Simulation summary

We ran r2SCAN+rVV10 on MnIn$_{17}$Ga$_{18}$As$_{35}$Se (No. 6) and found that its Young's modulus E is 90 GPa.

We ran PBEsol on the (0 1 0) surface plane of Ni$_{10}$In$_{6}$PbGe$_{10}$ (No. 38) (nonmagnetic calculation) and found that its surface energy is 0.41 J/m^2.

We ran r2SCAN on Fe4Ir3Al (Immm) and found that its ρ$_{calc}$ is 13.04 g/cm3, its formation energy ΔE$_{cp}$ relative to the most competing phases is 24 meV atom⁻¹, its E$_{coh}$ per atom is 5.83 eV/atom and its electronic DOS g(E$_{F}$) is 0.38 per eV per atom.

When ordered Rb$_{2}$SrTa$_{1.5}$Nb$_{0.5}$O$_{7}$ (No. 38) is calculated with HSE06, the theoretical SOC-corrected band gap is 3.25 eV.

When Fr$_{6}$ScSb$_{3}$ (No. 11) is calculated with r2SCAN+rVV10, the ρ$_{calc}$ is 6.04 g/cm3 and the formation energy ΔE$_{cp}$ relative to the most competing phases is 5 meV atom⁻¹.

When BaIr$_{2}$GeSi (No. 129) (face: (0 0 1)) is calculated with r2SCAN, the average surface energy γ$_{avg}$ of the Wulff particle is 1.17 J/m^2, the surface area fraction of the dominant form on the equilibrium crystal shape is 26 %, the degree of flatness of the equilibrium particle shape is 1.63, the equilibrium crystal shape (ECS) elongation is 1, the particle sphericity from the Wulff construction is 0.92 and the 5 nm particle formation energy is -0.597 eV/atom.

When Y$_{4}$HfNb$_{2}$O$_{12}$ (No. 12) is calculated with HSE06, the theoretical E$_{g}$ is 2.19 eV.

We ran r2SCAN on Nb$_{2}$N$_{3}$ (No. 62) and found that its ρ$_{calc}$ is 7.57 g/cm3, its formation energy ΔE$_{cp}$ relative to the most competing phases is 13 meV atom⁻¹, its E$_{coh}$ per atom is 6.57 eV/atom and its electronic DOS g(E$_{F}$) is 0.24 per eV per atom.

When pyrochlore Y$_{2}$Pt$_{2}$O$_{7}$ is calculated with r2SCAN, the volume is 12.0 Å^3/atom.

We ran r2SCAN on Mg2Ni4Ir9Cu5 (R3m) and found that its volume is 13.1 Å^3/atom.

When the (0001) surface plane of Ca$_{6}$IrCu$_{5}$As$_{6}$ (No. 189) is calculated with r2SCAN, the surface energy is 1.15 J/m^2.

We ran HSE06 on TiSn2O4 (P42/mbc) and found that its theoretical E$_{g}$ (direct) is 1.99 eV. As measured, it has an optical gap of 1.5 eV (roughly, the onset of the photovoltage, at an unstated temperature, by surface photovoltage spectroscopy, on a powder).